Simulation summary

- AgCuS [Pnma], +1% uniaxial strain along [010]: PBE cell volume per atom 18.6 Å^3/atom; vs measured: unstrained AgCuS (Pmc21): volume 17.58 Å³/atom (13 K, diffraction)
- wurtzite zinc telluride [P63mc, hexagonal]: PBE+D3(BJ) cell volume per atom 28.0 Å^3/atom; vs measured: volume 27.59 Å³/atom (diffraction)
- NaLiLa2Hf4O12 [P1]: PBEsol cell volume per atom 12.9 Å^3/atom
- GdFe2SiC [Cmcm, orthorhombic]: PBE+U cell volume per atom 13.4 Å^3/atom
- CrMn2Sn [Fm-3m]: PBE (remark: doubtful) cell volume per atom 13.7 Å^3/atom
- ordered In0.5GaAl0.5O3 [Cm, monoclinic], biaxially strained by -0.8% in the (001) plane: PBEsol cell volume per atom 11.1 Å^3/atom
- HgMgSe2 [P3m1], P3m1 order with 38% unlike pairs: r2SCAN cell volume per atom 27.9 Å^3/atom
- B1 rubidium bromide: PBEsol cell volume per atom 40.1 Å^3/atom; vs measured: volume 40.65 Å³/atom (diffraction)
- defect chalcopyrite HgAl2Se4 [I-4, tetragonal]: PBEsol cell volume per atom 25.3 Å^3/atom; vs measured: volume 24.99 Å³/atom (diffraction)
- ordered Mg0.75Zn0.25O [Cmmm, orthorhombic], biaxially strained by -2% in the (001) plane: MACE-MPA-0 (machine-learned potential) cell volume per atom 9.5 Å^3/atom
- PbGe15 [P3m1, trigonal]: r2SCAN cell volume per atom 23.9 Å^3/atom
- Cu2CdSnTe2S2 [Fmm2, orthorhombic]: PBEsol cell volume per atom 24.8 Å^3/atom
- hexagonal close-packed lithium, biaxially strained by +3.6% in the (11-20) plane: PBEsol cell volume per atom 21.2 Å^3/atom; vs measured: unstrained Li (P63/mmc): volume 21.34 Å³/atom (78 K, diffraction)
- VCoSi [F-43m, cubic], biaxially strained by -2% in the (001) plane: PBEsol cell volume per atom 12.5 Å^3/atom; vs measured: unstrained VCoSi (Pnma): volume 12.23 Å³/atom (293 K, diffraction)
- Li2CoMn3O8 [R-3m, rhombohedral]: PBE cell volume per atom 9.6 Å^3/atom
- cubic germanium monosulfide [Fm-3m, cubic]: PET-OMat-S (machine-learned potential) cell volume per atom 20.1 Å^3/atom; vs measured: GeS (Pnma): volume 20.48 Å³/atom (diffraction)